Computed values

DFT-r2SCAN gives antiperovskite Sc3SnC a volume of 18.6 Å³ per atom.
vdW-DF2 gives ZrTe2 (zirconium(IV) telluride) (P-3m1) a density of states within about 0.2 eV of the Fermi level of 0.184 states/eV per atom and a mean Fermi velocity of 2.960 10⁵ m/s.
DFT (LDA) predicts that CuBiH4 (Cmmm) has a density of states within about 0.2 eV of the Fermi level of 0.230 states/eV per atom.
PET-OMat-S (machine-learned potential) gives TaNbO4 (P-42_1m) a lowest optical phonon at the zone centre (negative if imaginary) of 109.6 cm⁻¹.
SevenNet-l3i5 (machine-learned potential) gives TiSiO4 (P2) a bulk modulus of 60 GPa.
PET-OMat-S (machine-learned potential) predicts that YVO3 (Pm-3m) (remark: without LO-TO splitting) has a highest zone-center phonon frequency of 733 cm⁻¹.
DFT-PBEsol gives MgZnO2 (Cm) (+1% biaxial strain parallel to (010)) (remark: doubtful) a hole mass (harmonic mean over directions) of 0.877 m_e.
DFT-PBEsol predicts that Bi2IrAlO6 (P4/mmm) (remark: without LO-TO splitting) has a highest zone-center phonon frequency of 753 cm⁻¹.
GFN1-xTB (tight binding) predicts that SnSi5Ge6 (Pmm2) (remark: without LO-TO splitting) has a highest zone-center phonon frequency of 346 cm⁻¹.
SevenNet-0 (machine-learned potential) predicts that Sr2TiNbO6 (P4/mmm) (remark: without LO-TO splitting) has a highest zone-center phonon frequency of 582 cm⁻¹.
DFT-r2SCAN predicts that Ta3Te5Se (Cm) (on the lattice of Ir3Te5Se) has a density of states within about 0.2 eV of the Fermi level of 0.553 states/eV per atom.
Experimentally, NbN (P-6m2) at ambient pressure has a volume of 10.44 Å³/atom (diffraction). DFT-PBEsol gives WC-type niobium(III) nitride (P-6m2) (under 12 GPa) a volume of 10.3 Å³ per atom.